Calculations on rhodium palladium nickel germanide (RhPdNi2Ge2) in #99 with hybrid DFT (HSE06) yield a calculated band gap of 0.0 eV.
With DFT (r2SCAN), we obtain for titanium tantalum aluminum carbide (Ti3TaAl2C2) in #156 (+1.5% biaxial strain parallel to (10-10), zero out-of-plane strain) a calculated band gap of 0.0 eV.
With DFT (LDA), we obtain for C3H20N4S10 in #42 a calculated band gap of 1.5 eV.
Calculations on chromium platinum cobalt phosphide (CrPt4CoP) in #123 with BEEF-vdW yield a calculated band gap of 0.0 eV.
With HSE06+D3(BJ), we obtain for Pd3Sb2S8 in #164 (at the lattice parameters of Pd3V2S8) a calculated band gap of 0.8 eV.
Calculations on CBrN in #59 with DD-r²SCANH yield a calculated band gap of 8.7 eV.
With DFT (r2SCAN), we obtain for ruthenium germanide (RuGe) in #191 (at the lattice parameters of FeGe) a calculated band gap of 0.0 eV. Measurements on unstrained RuGe (B20 cubic, P213) find a band gap of 0.15 eV (ceramic, electrical resistivity).
Calculations on gallium aluminum telluride (Ga2AlTe4) in #1 with MVS yield a calculated band gap of 0.0 eV.
With AM05, we obtain for Mg4ZnSeTe4 in #119 a calculated band gap of 2.0 eV.
With B3LYP, we obtain for calcium manganite in #63 a calculated band gap of 3.1 eV. Experimentally, CaMnO3 (Pnma) has a band gap of 1.55 eV (onset of optical conductivity).
With BEEF-vdW, we obtain for vanadium molybdenum boride (VMoB) in #63 (at the lattice parameters of TaMoB) a calculated band gap of 0.0 eV.
With PBEsol+DMFT, we obtain for the Hf-Mn-Co compound Hf2MnCo3 in #166 a calculated band gap of 0.0 eV.
Calculations on Sb4Te3 in R-3m with DFT (LDA) yield a calculated band gap of 0.0 eV.
With SCAN+rVV10, we obtain for the Co-Ag-Al compound Co5AgAl6 in #65 a calculated band gap of 0.0 eV.
Calculations on nickel trialuminide in #47 (-2.4% biaxial strain parallel to (010), zero out-of-plane strain) with DFT (LDA) yield a calculated band gap of 0.0 eV. In experiments on unstrained NiAl3 (Pnma), the band gap is 0 eV (metallic, no gap).
Calculations on YScGa6 in P4/mmm with HSE12s yield a calculated band gap of 0.0 eV.
With DFT (PBEsol), we obtain for indium gallium phosphide (In2Ga3P5) in #44 a calculated band gap of 1.1 eV. In the lab, Ga0.6In0.4P (alloy, F-43m) shows a band gap of 1.85 eV (approximate; 30-35 nm film made by In ion implantation of GaP(111) and annealing).
With hybrid DFT (HSE06), we obtain for cadmium metaborate in #87 a calculated band gap of 4.3 eV.
With mTASK, we obtain for C22H25Br2NO2S2Si in #2 a calculated band gap of 2.2 eV.
With DD-r²SCANH, we obtain for silver tetracyanoborate in #215 (-0.8% strain applied along the [001] axis) a calculated band gap of 8.5 eV.
With PBEsol+DMFT, we obtain for Fe4Ir2GaSi in P-4m2 a calculated band gap of 0.0 eV.
Calculations on the V-Al compound V2Al in #140 with AM05 yield a calculated band gap of 0.0 eV.
Calculations on WZrS2Se2 in #156 with DFT (LDA) yield a calculated band gap of 0.0 eV.
Calculations on BaSrCrSnO6 in #216 (-3% isotropic strain within the (001) plane) with hybrid DFT (HSE06) yield a calculated band gap of 2.1 eV.